Calculated properties

In experiments on YAlO3 (P63/mmc), the volume is 12.34 Å³/atom (diffraction).
Q: What does PBE give for YAlO3 (yttrium orthoaluminate) in I4/mcm?
A: The volume is 10.3 Å³/atom.

Task: estimate the mBJ result for Zn6MgO7 in Imm2.
Answer: theoretical band gap 2.71 eV

Q: What does PBE+D3 give for ordered CdS0.5Se0.5 in P3m1 (remark: without LO-TO splitting)?
A: The highest zone-center phonon is 262 cm-1.

Task: estimate the PET-OMat-S (machine-learned potential) result for In2HgTe4 in Ama2.
Answer: energy relative to the I-4 order 12.37 meV/atom

Task: estimate the PBE result for Cs2GeI6 in Fm-3m (-3.6% uniaxial strain along [110]).
Answer: volume 45.3 Å³/atom

Task: estimate the r2SCAN result for TiCo in Pm-3m.
Answer: density of states within about 0.2 eV of the Fermi level 0.559 states/eV per atom, mean Fermi velocity 4.451 10⁵ m/s, spin polarisation near the Fermi level 66.52 % and largest spin moment on one atom 1.419 μB

Task: estimate the PBEsol result for ordered Cd0.25Hg0.75S0.75Te0.25 in P3m1 (remark: without LO-TO splitting).
Answer: highest zone-center phonon 274 cm-1

Task: estimate the LDA result for a 2D sheet of Sb2Te3 (antimony(III) telluride) (+2% in-plane uniaxial strain perpendicular to the shortest lattice vector).
Answer: electron effective mass 0.10 m_e